CsCuO (Cmcm) | r²SCAN | computed band gap 1.3 eV
CoSiP3 (P21) | r²SCAN | density 4.07 g/cm³ | energy above competing phases 135 meV/atom | cohesive energy 4.20 eV/atom
Hf3InB (Pm-3m) | PBEsol | phonon-limited resistivity at 300 K along the best direction 45.88 μΩ cm | ratio of the highest to the lowest resistivity by direction 1.00 | phonon-limited resistivity at 77 K by Ziman's formula 9.43 μΩ cm | rise of the phonon-limited resistivity with temperature at 300 K 0.36 % per K | Drude lifetime of the electrons at 300 K 8.3 fs | plasma energy in PBEsol 3.58 eV
BaPdP (P213) | r²SCAN | volume 24 Å³/atom
Cs3Sb2I9 (P-3m1) | at 0 K, the Pockels tensor | largest clamped Pockels coefficient r 0.00 pm/V | clamped n³r over the permittivity along the field in the best direction 0.00 pm/V | largest clamped n³r 0.00 pm/V
α-HfNI, orbitals: Hf I N | r2SCAN+D4 | computed excess of a free layer's least direct gap over its band gap 0.00 eV | depth of a free layer's highest filled level below the vacuum's 6.06 eV | step in the vacuum level across a free layer 0.00 eV | computed excess of a free layer's band gap over the crystal's 0.08 eV | net moment of a free layer 0 μB per nm²
Ba2AlSbO6 (Fm-3m) | G₀W₀@r2SCAN | least direct gap by G0W0 from r2SCAN 3.94 eV | excess of the least direct gap over the band gap by G0W0 from r2SCAN 0.00 eV
Cd3Co2O6 (C2/m) | HSE06 | computed band gap 2.5 eV
Mg4In4Sn (I4/mmm) | r²SCAN | density 5.36 g/cm³ | energy above competing phases 55 meV/atom | cohesive energy 2.29 eV/atom | states at Fermi level 0.39 per eV per atom
AgZn2AlTe4 (Pmn21), temperature: 300 | Boltzmann equation in PET-MAD, on a structure that the potential relaxed and DFT didn't | mean lattice thermal conductivity at 300 K by the Boltzmann equation in a learned potential 5.35 W/(m K) | lattice thermal conductivity in its best direction at 300 K by the Boltzmann equation in a learned potential 5.80 W/(m K) | lattice thermal conductivity in its worst direction at 300 K by the Boltzmann equation in a learned potential 5.05 W/(m K) | ratio of the best direction's lattice thermal conductivity to the worst's at 300 K by the Boltzmann equation in a learned potential 1.15 | mean lattice thermal conductivity with one isotope of each element at 300 K by the Boltzmann equation in a learned potential 5.42 W/(m K) | mean width of the phonons, as a share of their frequency, at 300 K by the Boltzmann equation in a learned potential 1.3 %
SbCl3 (R3c) | PBE+D3 | energy of formation -1.0 eV/atom; vs lab value: SbCl3 (Pnma): formation enthalpy -91.3 kcal/mol, or -0.99 eV/atom (298 K)
Hg4As2ICl (Pmma) | HSE06 | computed band gap 1.2 eV
In4Te7Cl2 (P2/m) | r2SCAN+rVV10 | net moment 0.0 μB/atom
Rh5Zn2Ga37 (P422) | r²SCAN | volume 17 Å³/atom
Cs2NaRhF6 (Fm-3m) | the Bethe-Salpeter equation (on r2SCAN's bands) | binding energy of the lowest singlet exciton by the Bethe-Salpeter equation 4.302 eV | height of the lowest singlet exciton above the lowest triplet 594.7 meV
BaGaF (Cmcm) | r²SCAN | energy of formation -2.3 eV/atom
TiS2 (R-3m) | r2SCAN+D4 | energy of formation -1.5 eV/atom; vs lab value: TiS2 (A (low-temperature solid), P-3m1): formation enthalpy -407.1 kJ/mol, or -1.4064 eV/atom (298 K)
Li9Ag3Sb4 (P-43m) | r²SCAN | greatest mass of either carrier in any direction 0.61 mₑ
CaMg2Cl6 (P-31m) | r²SCAN | energy of formation -2.4 eV/atom
KAsH2 (Cm) | r²SCAN | computed band gap 2.3 eV
Mg6SbPN2 (R32) | r²SCAN | computed least direct gap 1.75 eV
Tl2Cu2HfSe4 (C2/m) | r2SCAN+rVV10 | density 8.29 g/cm³ | energy above competing phases 3 meV/atom | cohesive energy 4.15 eV/atom
KBrO3 (R3m), compare: mixture | PBEsol | volume in PBEsol 16.78 Å³ per atom | formation energy in PBEsol -0.693 eV per atom; vs lab value: volume 16.95 Å³/atom (diffraction), formation enthalpy -360.2 kJ/mol (298 K)
YPt5P (P4/mmm) | isotropic Eliashberg theory in PBEsol | superconducting temperature by isotropic Eliashberg theory 0.0 K